First-principles data

Zr2Ti2Si3GeTe4 in Pm was studied in PBEsol, where its V/N equals 19.9 Å³ per atom.
When BeSiN2 (Pna21) is measured, the volume is 8.36 Å³/atom (diffraction). Within PBEsol, chalcopyrite BeSiN2 is found to have a V/N of 8.4 Å³ per atom.
Within HSE06, FeRuN4 in P2_12_12, no. 18 is found to have a V/N of 8.2 Å³ per atom.
Within PET-OMat-S (machine-learned potential), Ta7In in Cmmm, no. 65 (P = 6 GPa) is found to have a V/N of 18.1 Å³ per atom.
Within CHGNet 0.3.0 (machine-learned potential), TiVO4 in Pmc2_1, no. 26 is found to have a V/N of 11.6 Å³ per atom.
W2MoSe6 in P-6m2, no. 187 was studied in HSE06+D3, where its V/N equals 20.8 Å³ per atom.
TaPt2S3Se3 in Cm was studied in r²SCAN+rVV10, where its V/N equals 20.8 Å³ per atom.
Zr6CuBi2 in P-62m, no. 189 was studied in PBEsol, where its V/N equals 21.8 Å³ per atom.
Bi2YS4Cl in C2/m, no. 12 (P = 1 GPa) was studied in PBEsol, where its V/N equals 23.1 Å³ per atom.
In experiments on BaZnO2 (P3121), the volume is 16.84 Å³/atom (diffraction). Within LDA, BaZnO2 in P4/nmm, no. 129 is found to have a V/N of 14.4 Å³ per atom.
HgPb3Se2Te2 in Cmmm, no. 65 was studied in GFN1-xTB (tight binding), where its V/N equals 27.5 Å³ per atom.
Cr2MoVN4 in P-6m2, no. 187 (18% unlike-species pairs, P-6m2 ordering) was studied in PBEsol, where its V/N equals 8.5 Å³ per atom.
Within PET-MAD-S 1.6 (machine-learned potential), Ru3In2B2 in Cmmm is found to have a V/N of 13.1 Å³ per atom.
MgAg2SnSe4 in I-42m, no. 121 was studied in LDA, where its V/N equals 26.5 Å³ per atom.
Within r²SCAN, BaAl2ZrO6 in P2_1/c, no. 14 (P = 2.5 GPa) is found to have a V/N of 13.4 Å³ per atom.
Within HSE06, MgTi3Ru4 in R-3m, no. 166 (biaxially strained by +1% in the (0001) plane) is found to have a V/N of 14.4 Å³ per atom.
In experiments on HfO2 (Fm-3m), the volume is 11.15 Å³/atom (diffraction). c-HfO2 was studied in r²SCAN-L, where its V/N equals 10.7 Å³ per atom.
Within PBEsol, Y3Ru2Zn4 in C2/m, no. 12 (biaxially strained by +2% in the (001) plane) is found to have a V/N of 19.0 Å³ per atom.
CdGePAs in C2, no. 5 was studied in PBEsol, where its V/N equals 23.5 Å³ per atom.
Within PBEsol, Sn7C2Si5 in R3m is found to have a V/N of 23.6 Å³ per atom.
Within PET-OMat-S (machine-learned potential), Ba8Cu3Au3Zn2 in P1, no. 1 is found to have a V/N of 34.5 Å³ per atom.
Within r²SCAN, Cu2ZnGa2S5 in Cm, no. 8 (biaxially strained by -1.2% in the (010) plane) is found to have a V/N of 18.5 Å³ per atom.
As measured, ZnMoO4 (P-1) has a volume of 14.27 Å³/atom (diffraction). ZnMoO4 in P2/c was studied in PBEsol, where its V/N equals 10.8 Å³ per atom.
NiAg6 in R-3m was studied in EAM (force field), where its V/N equals 16.8 Å³ per atom.
MgIn2HfO6 in R-3 (-1.5% uniaxial strain along [1-100]) was studied in PET-MAD-S 1.6 (machine-learned potential), where its V/N equals 12.3 Å³ per atom.
Within PBEsol, Mg2CdSnO4 in Imm2 is found to have a V/N of 16.0 Å³ per atom.
Within PET-OMat-S (machine-learned potential), CsCl-type BaO in Pm-3m, no. 221 is found to have a V/N of 19.2 Å³ per atom.
Within HSE06+D3, Sb4As2TeS3 in Cm, no. 8 (+0.8% [010] uniaxial strain) is found to have a V/N of 25.8 Å³ per atom.
Within PBEsol, Co2Ti3Al3 in P4/mmm is found to have a V/N of 13.9 Å³ per atom.
Experimentally, Mg4Nb2O9 (P-3c1) has a volume of 10.79 Å³/atom (diffraction). corundum-type Mg4Nb2O9 was studied in r²SCAN, where its V/N equals 10.7 Å³ per atom.
Within PET-OMat-S+D3(BJ) (machine-learned potential), TaAs2 in C2/m, no. 12 (biaxially strained by +1% in the (001) plane) is found to have a V/N of 17.9 Å³ per atom.
Within r²SCAN+D3(BJ), SbNO2F6 in Cmmm (remark: doubtful: two programs disagree under rev-vdW-DF2) is found to have a V/N of 12.9 Å³ per atom.